When rammelsbergite (NiAs₂) (Pnnm) (+1.6% (001) biaxial strain) is calculated with LDA+SOC, the density of states within about 0.2 eV of the Fermi level is 0.421 states/eV per atom.

When HfNbRe2 (C2/m) is calculated with DFT (LDA), the density of states within about 0.2 eV of the Fermi level is 0.551 states/eV per atom and the mean Fermi velocity is 5.966 10⁵ m/s.

We ran DFT-r2SCAN on SnGe (P3m1) and found that its density of states within about 0.2 eV of the Fermi level is 0.468 states/eV per atom and its mean Fermi velocity is 10.21 10⁵ m/s.

When T′-Pr₂CuO₄ (+1.6% (001) biaxial strain) is calculated with DFT-r2SCAN, the density of states within about 0.2 eV of the Fermi level is 0.456 states/eV per atom, the spin polarisation near the Fermi level is 82.99 % and the largest spin moment on one atom is 1.714 μB. In experiments on unstrained Pr2CuO4 (I4/mmm), the ordered moment is 0.45 μB (single crystal, for Cu, 20 K, single-crystal neutron diffraction).

When YTi₂Pb₂Sb (P4mm) (under 2 GPa) is calculated with AM05, the density of states within about 0.2 eV of the Fermi level is 0.924 states/eV per atom.

We ran DFT-PBEsol on Nb3MoN4 (Pmm2) (+1.5% uniaxial strain along [010]) and found that its density of states within about 0.2 eV of the Fermi level is 0.286 states/eV per atom, its energy relative to the unstrained cell is 5.060 meV/atom and its uniaxial stress, positive in tension is 10.41 GPa.

When RuNiAl₂ (P4/mmm) (+3% (001) biaxial strain) is calculated with DFT-PBEsol, the density of states within about 0.2 eV of the Fermi level is 0.342 states/eV per atom, the mean Fermi velocity is 5.410 10⁵ m/s, the energy relative to the unstrained cell is 22.89 meV/atom and the mean in-plane stress, positive in tension is 9.614 GPa.

When BiP₆ (C2/m) (uniaxial [001] strain of +0.5%) is calculated with DFT-PBEsol, the density of states within about 0.2 eV of the Fermi level is 0.406 states/eV per atom, the energy relative to the unstrained cell is 0.042 meV/atom and the uniaxial stress, positive in tension is 0.218 GPa.

We ran DFT-PBEsol on MoReTe4 (P-6m2) (at 1.5 GPa) and found that its density of states within about 0.2 eV of the Fermi level is 0.609 states/eV per atom and its largest spin moment on one atom is 0.003 μB.

We ran DFT (LDA) on WMo (Cmmm) (+1.5% strain along [001], no Poisson relaxation) and found that its density of states within about 0.2 eV of the Fermi level is 0.540 states/eV per atom and its mean Fermi velocity is 7.961 10⁵ m/s.

When MoReSe₄ (P-6m2) is calculated with WC, the density of states within about 0.2 eV of the Fermi level is 0.617 states/eV per atom and the largest spin moment on one atom is 0.002 μB.

We ran DFT-PBEsol on AuAgHg₂ (Fm-3m) and found that its density of states within about 0.2 eV of the Fermi level is 0.283 states/eV per atom, its mean Fermi velocity is 12.83 10⁵ m/s, its elastic constant C11 is 103.6 GPa, its elastic constant C12 is 108.9 GPa and its elastic constant C44 is 33.58 GPa.

We ran MS2 on rock-salt TiC (under 4 GPa) and found that its density of states within about 0.2 eV of the Fermi level is 0.130 states/eV per atom.

When Ni₄GeSn (P-6m2) (under 5 GPa) is calculated with r2SCAN+rVV10, the density of states within about 0.2 eV of the Fermi level is 0.573 states/eV per atom.

We ran r2SCAN+SOC on NbTi₃Si₃Ge (Pm) and found that its density of states within about 0.2 eV of the Fermi level is 0.530 states/eV per atom.

When MgZr₂N₃Cl (P4/mmm) is calculated with DFT-PBEsol (remark: doubtful), the density of states within about 0.2 eV of the Fermi level is 0.133 states/eV per atom.

When CoAl (R-3m) (-2% (0001) biaxial strain) is calculated with LDA (VWN), the density of states within about 0.2 eV of the Fermi level is 0.970 states/eV per atom, the mean Fermi velocity is 3.470 10⁵ m/s and the largest spin moment on one atom is 0.000 μB.

When LaPd₂ (P6/mmm) is calculated with DFT-r2SCAN, the density of states within about 0.2 eV of the Fermi level is 0.535 states/eV per atom and the mean Fermi velocity is 4.666 10⁵ m/s.

When Zr₃Mo₂N₅ (R-3m) is calculated with optB88-vdW, the density of states within about 0.2 eV of the Fermi level is 0.492 states/eV per atom.

When TiYAl2O6 (P4/mmm) (on the lattice of LuYAl2O6) is calculated with DFT-PBEsol, the density of states within about 0.2 eV of the Fermi level is 0.296 states/eV per atom, the spin polarisation near the Fermi level is 99.91 % and the largest spin moment on one atom is 0.982 μB.

When TaPtSe₄ (P2/m) is calculated with optB88-vdW, the density of states within about 0.2 eV of the Fermi level is 0.557 states/eV per atom.

When ZrMnAuIn (P4mm) (+1% (110) biaxial strain) is calculated with DFT-PBE, the density of states within about 0.2 eV of the Fermi level is 0.777 states/eV per atom, the mean Fermi velocity is 3.372 10⁵ m/s, the spin polarisation near the Fermi level is -46.92 %, the largest spin moment on one atom is 3.221 μB and the mean in-plane stress, positive in tension is 1.615 GPa.

When AgInOS (P3m1) (under 1 GPa) is calculated with PW91, the density of states within about 0.2 eV of the Fermi level is 0.421 states/eV per atom and the mean Fermi velocity is 2.757 10⁵ m/s.

We ran DFT-r2SCAN on HfWCSi (R3m) and found that its density of states within about 0.2 eV of the Fermi level is 0.346 states/eV per atom and its mean Fermi velocity is 4.051 10⁵ m/s.

We ran DFT-PBEsol on YVTe₄ (P-6m2) (under 1.5 GPa) and found that its density of states within about 0.2 eV of the Fermi level is 0.559 states/eV per atom, its spin polarisation near the Fermi level is 4.20 % and its largest spin moment on one atom is 1.175 μB.

When NiSb (Fm-3m) is calculated with rSCAN, the density of states within about 0.2 eV of the Fermi level is 0.616 states/eV per atom, the mean Fermi velocity is 9.214 10⁵ m/s and the energy relative to the P63/mmc structure is 302.9 meV/atom.

When hexagonal close-packed Ge is calculated with DFT-PBE, the density of states within about 0.2 eV of the Fermi level is 0.456 states/eV per atom.

When AuCu₃ (Pm-3m) (fixed AuAg₃ cell) is calculated with DFT-PBE, the density of states within about 0.2 eV of the Fermi level is 0.366 states/eV per atom.

We ran MS2 on VTaNbC₃ (P3m1) and found that its density of states within about 0.2 eV of the Fermi level is 0.382 states/eV per atom.

We ran DFT-PBE on Sr₂HfRuO₆ (P4/mmm) (remark: doubtful) and found that its density of states within about 0.2 eV of the Fermi level is 0.263 states/eV per atom, its spin polarisation near the Fermi level is -45.62 % and its largest spin moment on one atom is 1.413 μB.

We ran DFT-PBE on MgGePBi (R3m) (uniaxial [1-100] strain of -0.8%) (remark: doubtful) and found that its density of states within about 0.2 eV of the Fermi level is 0.359 states/eV per atom.

We ran PBE+D3(BJ) on LiMg (P-6m2) (fixed LiCd cell) and found that its density of states within about 0.2 eV of the Fermi level is 0.436 states/eV per atom and its mean Fermi velocity is 8.739 10⁵ m/s.